First-principles data

1. C2 N2 Se2 Sr1 (C2/c, monoclinic): PET-OMAD-S (machine-learned potential) atomic volume 20.1 Å3/atom
2. BiPN2Cl4 (Cm): PET-OMat-S+D3(BJ) (machine-learned potential) atomic volume 25.4 Å3/atom
3. Fe1 Mn1 Ni1 Pt1 (Pmmm, orthorhombic), (100) biaxial strain, ε = +2%: DFT-PBEsol (remark: not the ground state) atomic volume 12.3 Å3/atom
4. As6 Ga1 In5 (Cm, monoclinic), (001) biaxial strain, ε = +3.6%: DFT-r2SCAN atomic volume 29.0 Å3/atom
5. Al1 O6 Tl1 Zr2 (Amm2, orthorhombic): MACE-MPA-0 (machine-learned potential) atomic volume 18.8 Å3/atom
6. Al1 As1 In1 Sb1 (Pmm2, orthorhombic): MACE-MPA-0 (machine-learned potential) atomic volume 29.4 Å3/atom
7. As8 B1 Ga7 (Pm, monoclinic): DFT-PBEsol atomic volume 21.3 Å3/atom
8. In3AlAs4 (P3m1): MACE-MPA-0 (machine-learned potential) atomic volume 28.0 Å3/atom
9. L12 Ni3Mn (Pm-3m, cubic): DFT (LDA) atomic volume 10.4 Å3/atom [expt.: volume 11.60 Å³/atom (diffraction)]
10. zinc-blende GaBi (F-43m), at 2 GPa: PET-OMAD-S (machine-learned potential) atomic volume 30.3 Å3/atom
11. SnSi5 (P3m1): GFN1-xTB (tight binding) atomic volume 23.4 Å3/atom
12. Ag3Cu3Sn2 (Pm), -3% biaxial strain in the (001) plane: DFT-PBEsol atomic volume 15.9 Å3/atom
13. Al1 Zr1 (P4/mmm, tetragonal), [001] axis strained uniaxially by -1.6%: EAM (force field) atomic volume 20.9 Å3/atom
14. Al1 Cu2 In1 O4 (C2/m, monoclinic), [010] axis strained uniaxially by +1.6%: PET-MAD-S 1.6 (machine-learned potential) atomic volume 11.9 Å3/atom
15. Ga2SbCl (R-3m): DFT-PBEsol atomic volume 23.8 Å3/atom
16. CdIn4As4Se (R3m): DFT-r2SCAN atomic volume 28.6 Å3/atom